PET-MAD-S 1.6 (machine-learned potential) run on In2SeS, sheet finished: lowest optical phonon at the zone centre (negative if imaginary) = 36.57 cm⁻¹
EAM (force field) run on ZrTa (P3̄m1, No. 164) (remark: doubtful: it relaxed to a cell whose proportions differ from the given one's by over 8%) finished: shear modulus (Hill average) = 18.83 GPa, Young's modulus (Hill average) = 53.47 GPa, elastic constant C11 = 131.8 GPa, elastic constant C12 = 116.7 GPa, elastic constant C13 = 77.55 GPa, elastic constant C33 = 190.9 GPa
GGA-PBE run on GeS (germanium monosulfide) (R3m, No. 160) (remark: doubtful) finished: lattice constant c = 10.03 Å
PET-OMAD-S (machine-learned potential) run on PtAu₃ (Pm3̄m, No. 221), at the lattice parameters of Ru₃Pt finished: shear modulus (Hill average) = 92.41 GPa, Young's modulus (Hill average) = 260.7 GPa, elastic constant C11 = 548.0 GPa, elastic constant C12 = 454.6 GPa, elastic constant C44 = 145.6 GPa, Poisson's ratio (Hill average) = 0.411
RPBE run on Hf2ZrTiO8 (P-42m) (remark: doubtful: it includes the strain energy of another functional's geometry) finished: formation energy = -3.11 eV/atom
GGA-PBEsol run on SnSi₃C₂Ge₂ (P3m1, No. 156) (remark: without LO-TO splitting) finished: highest zone-center phonon frequency = 716 cm-1
r²SCAN run on Cd₂Hg₃ZnTe₆ (P3m1, No. 156), P3m1-type order, 10% pairs of dissimilar atoms finished: energy relative to the P3m1 order with 20% unlike pairs = 0.359 meV/atom
GGA-PBEsol run on AgCu₂AuSn₂ (I4mm, No. 107), P = 3 GPa finished: volume = 17.3 Å³/atom
GGA-PBEsol run on CdZn4S5 (R3m), +1.2% biaxial strain in the (10-10) plane finished: mean electron effective mass = 0.16 m_e
GGA-PBE run on Mg₂ZrTiS₆ (R3, No. 146) finished: computed band gap = 1.10 eV
PBE+U run on EuPt₈NiAl₂ (I4₁/amd, No. 141) finished: largest spin moment on one atom = 6.670 μB
vdW-DF2 run on FeOCl-type zirconium nitride bromide finished: volume = 23.2 Å³/atom; vs expt.: volume = 21.37 Å³/atom (diffraction)
GW (G0W0 from PBE) run on SiGe (P3m1, No. 156), P = 2 GPa finished: computed band gap = 0.73 eV; vs expt.: Si0.5Ge0.5 (alloy, amorphous): optical gap = 1.45 eV (film, hydrogenated a-Si,Ge:H, about 50 at.% Ge, glow discharge, Tauc plot)
GGA-PBEsol run on KBiZr₂O₆ (P4/mmm, No. 123) (remark: doubtful) finished: hole mass (harmonic mean over directions) = 1.701 m_e
GGA-PBEsol run on GeIn₂Te₄, two-dimensional structure, isotropic in-plane strain of -1.5% finished: work function = 5.11 eV
GGA-PBE run on Na3As-type rubidium arsenide, biaxial ε∥ = -1%, (0001) plane finished: volume = 44.2 Å³/atom
revPBE run on CrTiCN (R3m, No. 160) (remark: not the ground state; doubtful: it includes the strain energy of another functional's geometry) finished: formation energy = -0.63 eV/atom
GGA-PBEsol run on YbSnWO6 (P4mm) (remark: 4f levels left out) finished: density of states within about 0.2 eV of the Fermi level = 0.701 states/eV per atom
SevenNet-l3i5 (machine-learned potential) run on HfZr₂TaMo₂ (Imm2, No. 44), biaxial ε∥ = -1.5%, (001) plane finished: volume = 19.4 Å³/atom
PET-OMat-S (machine-learned potential) run on Mn₃CoSi₄ (R3, No. 146), [0001] axis strained uniaxially by -3% finished: energy relative to the unstrained cell = 11.10 meV/atom, uniaxial stress, positive in tension = -10.61 GPa
GGA-PBE run on CoRh₂CuAl₈ (Cmmm, No. 65), biaxial ε∥ = -3%, (100) plane finished: volume = 15.7 Å³/atom
MS2 run on InAl₃O₆ (R3, No. 146) finished: computed smallest direct gap = 4.115 eV
PBE+U run on Sr2Mn3O5 (C2/m) finished: net magnetic moment = 0.00 μB/atom
GLLB-SC run on columbite titanium dioxide finished: mean electron effective mass = 2.11 m_e; vs expt.: TiO2 (anatase, I41/amd): electron mass = 1 m_e (smallest effective mass, slightly oxygen-deficient)